DFT results

AgCu$_{3}$As$_{4}$S$_{4}$ in Pm, -3% biaxial strain parallel to (001) by PBEsol -> theoretical energy gap 0.00 eV
WRuN in P4/nmm, +1.2% strain applied along the [100] axis by PBEsol -> average volume per atom 11.4 Å³/atom
Pb$_{3}$CdSn$_{2}$Se$_{6}$ in Cmmm by LDA (remark: doubtful) -> density of states within about 0.4 eV of the Fermi energy 0.075 states/eV per atom
Mn$_{3}$RhN in Pm$\bar{3}$m, +1.2% biaxial strain parallel to (001) by SevenNet-0 (machine-learned potential) -> strain energy 1.460 meV/atom, ⟨σ$_{∥}$⟩ (tension positive) 1.758 GPa
Li$_{6}$Hf$_{2}$O$_{7}$ in C2/c, -2.4% strain applied along the [100] axis by PBE -> longest Hf–neighbour distance in the first coordination sphere 2.166 Å, mean transverse normal strain 0.577 %
Co$_{3}$ZnN in Pm$\bar{3}$m by revPBE -> magnetic moment 0.62 Bohr magnetons per atom
KCoMnO$_{4}$ in Pmmn by PBE+U -> lattice parameter a 5.779 Å, lattice parameter b 12.70 Å, c 4.956 Å
Zr$_{2}$VWSe$_{8}$, 2D sheet, biaxial strain ε$_{∥}$ = +1.2% by PBEsol (remark: not the ground state; doubtful) -> magnetic moment 0.16 Bohr magnetons per atom
CdZn$_{5}$O$_{6}$ in P3m1, 16 GPa by PBE -> lattice parameter a 3.202 Å, c 15.93 Å, crystal density 6.284 g/cm3, average nearest-neighbor distance 1.947 Å, shortest Cd–X distance (X in the first shell) 2.121 Å, longest Cd–neighbour distance in the first coordination sphere 2.153 Å
HfTa$_{2}$Fe in P4/mmm by PBE -> density of states within about 0.2 eV of the Fermi energy 0.819 states/eV per atom, Fermi-surface average of v$_{F}$ 3.894 10⁵ m/s, spin polarization near E$_{F}$ 0.29 %, highest spin moment of any atom 0.850 μ_B
Fe5Pt3 in Im-3m, on the lattice of Fe5Co3 by PBE -> magnetic moment 1.85 Bohr magnetons per atom
ordered Mg$_{0.5}$Zn$_{0.5}$Se in P4/mmm, +6.75% shear, axes [110] and [001] by PET-OMAD-S (machine-learned potential) -> strain energy 10.03 meV/atom, shearing stress 2.535 GPa
Na$_{2}$NiF$_{6}$ in Fm$\bar{3}$m by PBEsol -> average volume per atom 11.8 Å³/atom
Se in Pm$\bar{3}$m by PBE+D4 -> theoretical energy gap 0.00 eV; vs experiment: Se (trigonal): band gap = 1.8 eV (300 K, direct)
ZrO$_{2}$ in P4$_{2}$/nmc, +1% strain applied along the [001] axis by PW91 -> electron effective mass m* 0.79 m_0
Ag$_{9}$InSnBi in P3m1 by PBE -> average volume per atom 19.9 Å³/atom
Fe$_{3}$CoB$_{4}$ in Pm, -1% strain applied along the [001] axis by r2SCAN -> lattice parameter a 3.995 Å, lattice parameter b 2.948 Å, c 5.385 Å, crystal density 7.061 g/cm3, average nearest-neighbor distance 1.955 Å, shortest Fe–X distance (X in the first shell) 2.105 Å
InPbI$_{3}$ in Cmcm by r2SCAN -> average volume per atom 41.8 Å³/atom
In3GaS4 in P3m1, on the lattice of In3GaSe4 by PBE+D3(BJ) -> directional harmonic mean hole mass ⟨1/m$_{h}$*⟩⁻¹ 0.467 m_0, arithmetic mean of the Voigt and Reuss shear moduli 10.81 GPa, Young's modulus (Voigt–Reuss–Hill average) 24.71 GPa, elastic modulus C$_{11}$ 57.32 GPa, elastic modulus C$_{12}$ 12.04 GPa
Ni$_{3}$Fe in Pmmn, +3% biaxial strain parallel to (001) by PET-OMat-S (machine-learned potential) -> strain energy 19.45 meV/atom, ⟨σ$_{∥}$⟩ (tension positive) 9.039 GPa
Mn2Fe3 in C2/m by PBE -> average volume per atom 11.2 Å³/atom
CoPtSi$_{2}$ in Pmc2$_{1}$, +2.25% biaxial strain parallel to (001) by PBEsol -> density of states within about 0.2 eV of the Fermi energy 0.179 states/eV per atom, strain energy 12.68 meV/atom, ⟨σ$_{∥}$⟩ (tension positive) 7.023 GPa
MoSeS in C2/m, -1% biaxial strain parallel to (100) by r2SCAN+rVV10 -> theoretical lowest direct band-gap energy E$_{dir}$ 1.507 eV
cubic perovskite BaZrO$_{3}$, initial structure: R3m by r2SCAN -> theoretical lowest direct band-gap energy E$_{dir}$ 3.959 eV; vs experiment: smallest direct gap = 4.89 eV (cubic perovskite, UV-visible transmittance)